{"formula": "Sb3Se4", "sg": "R-3m", "case": "-2.4% uniaxial strain along [11-20]", "xc": "vdW-DF", "V/N [Å³ per atom]": 31}
{"formula": "V6WPd", "sg": "Pmmm", "xc": "r2SCAN+rVV10", "V/N [Å³ per atom]": 14}
{"formula": "NbMo3Se6Te2", "sg": "P3m1", "xc": "rev-vdW-DF2", "V/N [Å³ per atom]": 22}
{"formula": "monoclinic ZrO2", "xc": "LDA", "V/N [Å³ per atom]": 11, "experiment": "volume 11.88 Å³/atom (diffraction)"}
{"formula": "MgAlSc8Cd2Zn4", "sg": "P2/m", "xc": "MACE-MPA-0 (machine-learned potential)", "V/N [Å³ per atom]": 20}
{"formula": "HgCdSeTe", "sg": "P3m1", "xc": "Stillinger-Weber (force field)", "V/N [Å³ per atom]": 31}
{"formula": "InSb5Te9", "sg": "P3m1", "xc": "PET-OMAD-S+D3(BJ) (machine-learned potential)", "V/N [Å³ per atom]": 29}
{"formula": "beta-Li3TaO4", "sg": "C2/c", "case": "+1% uniaxial strain along [001]", "xc": "r²SCAN", "V/N [Å³ per atom]": 9, "experiment": "unstrained Li3TaO4 (C2/c): volume 9.43 Å³/atom (293 K, diffraction)"}